DFT-PBE gives a CoFeVSi(110) slab in F-43m, no. 216 (4.0 Å film) a mean density of states in a window of roughly ±0.2 eV centred on EF of 0.996 states/eV per atom, a spin polarization ratio near the Fermi energy of 3.90 % and a largest atomic spin magnetic moment of 0.376 μB.

DFT-PBEsol predicts that a neutral Cd vacancy in MgCdZnO3 in Imm2 (30-atom cell) has a total spin magnetic moment of the cell of 2 μB and a largest atomic spin magnetic moment of 0.271 μB.

DFT-PBEsol predicts that Mg8O7N in I4/mmm, no. 139 (far pair) has a minimum N–N separation of 4.243 Å.

DFT-PBEsol predicts that Ta4HfC5 in R-3m, no. 166 has a bulk modulus B0 of 325 GPa.

DFT-PBEsol gives CrTiSe2 in P-3m1, no. 164 an enthalpy of formation of -0.71 eV per atom.

DFT-r2SCAN predicts that a substitutional antimony impurity at the tellurium site (SbTe) in wurtzite MgTe (1 in 18) has a total spin magnetic moment of the cell of 0.998 μB and a largest atomic spin magnetic moment of 0.251 μB.

vdW-DF-cx gives W in Im-3m, no. 229 a mean density of states in a window of roughly ±0.4 eV centred on EF of 0.490 states/eV per atom.

DFT-r2SCAN gives a defect stannite In2ZnSe4(101) slab (10.2 Å film) an average nearest-neighbor distance ⟨dNN⟩ of 2.476 Å, a separation of the film's two opposite outermost atomic planes of 9.325 Å and a smallest interatomic separation of 2.388 Å.

DFT-PBEsol predicts that TaNb7C2N2 in Pm has an enthalpy of formation of -0.77 eV per atom.

DFT-PBEsol predicts that a substitutional bismuth impurity at the germanium site (BiGe) (next to 4 Ge) in Ge2Si in Imma, no. 74 (1 in 20) (remark: doubtful) has an energy of substitution of 1.27 eV.

DFT-r2SCAN predicts that a B1 ScN(110) slab (9.6 Å film) has an electron affinity of 2.72 eV.

AM05 gives ZnMgO2 in P3m1, no. 156 a computed widest DOS gap near the Fermi level EF of 2.294 eV and a computed electronic gap between occupied and empty levels of 2.294 eV. As measured, ZnMgO2 (alloy, P63mc) has a band gap of 4.5 eV (film).

DFT-PBEsol gives neutral antisite sulfur on the tungsten sublattice (SW) (next to 5 S and 1 Se) in a sheet of MoW2S5Se (27-atom cell) (remark: doubtful) an electron affinity of 4.87 eV.

SevenNet-l3i5 (machine-learned potential) predicts that MgK2H2F2 in I4/mmm, no. 139 has an enthalpy of formation of -1.71 eV per atom.

DFT-PBEsol gives a Hg2SSe(11-20) slab in P3m1, no. 156 (4.3 Å film) a computed Eg^dir of 1.461 eV.

DFT-PBEsol gives a sheet of NbTaAl2Te8 an a of 3.575 Å, a b lattice parameter of 6.882 Å, an average nearest-neighbor distance ⟨dNN⟩ of 2.759 Å, a distance between the outermost atomic planes of 3.501 Å, an average bond length from Nb to its 6 closest atoms of 2.784 Å and an average bond length from Ta to its 6 closest atoms of 2.779 Å.

DFT-PBE predicts that a NbHf5N6(100) slab in C2/m, no. 12 (4.7 Å film) has a computed electronic band gap of 0.00 eV.

DFT-PBE predicts that the (010) surface of Ba2Sn in Pnma (11.4 Å film) has an IP of 2.44 eV.

DFT-PBE gives a LaNaOSe(11-20) slab in R3m, no. 160 (6.0 Å film) an IP of 4.26 eV.

DFT-r2SCAN gives C substituting for N (site 1 of 8) in SiGe5N8 in Pm (1 in 16) an a of 8.024 Å, a b lattice parameter of 3.047 Å, a unit-cell edge length c of 8.034 Å, an average of the 3 shortest interatomic distances from the doping site of 1.877 Å and a change in average atomic volume of 1.329 %.

PET-OMAD-S (machine-learned potential) gives a CuScSi(10-10) slab in P-62m, no. 189 (21.9 Å film) a surface formation energy of 1.95 J/m².

r2SCAN+rVV10 gives a Mo3NbTaTi(010) slab in Cmm2, no. 35 (9.1 Å film) a mean density of states in a window of roughly ±0.2 eV centred on EF of 0.951 states/eV per atom.

DFT-HSE06 gives Al6AsP2Sb3 in Cm, no. 8 (remark: doubtful: it includes the strain energy of another functional's geometry) a mixing energy relative to Al2AsSb and Al2PSb in the R3m structure of -0.501 meV atom⁻¹.

SevenNet-0 (machine-learned potential) gives PbSnS2 in P4/mmm, no. 123 a Hill-averaged shear modulus GH of 21.38 GPa, a VRH-averaged elastic modulus E of 56.35 GPa, a mixing energy relative to PbS and SnS in the Fm-3m structure of 2.488 meV atom⁻¹, a Poisson's ratio (Voigt–Reuss–Hill average) of 0.318, an isotropic aggregate VP of 3.582 km s⁻¹ and a polycrystalline shear wave velocity of 1.852 km s⁻¹.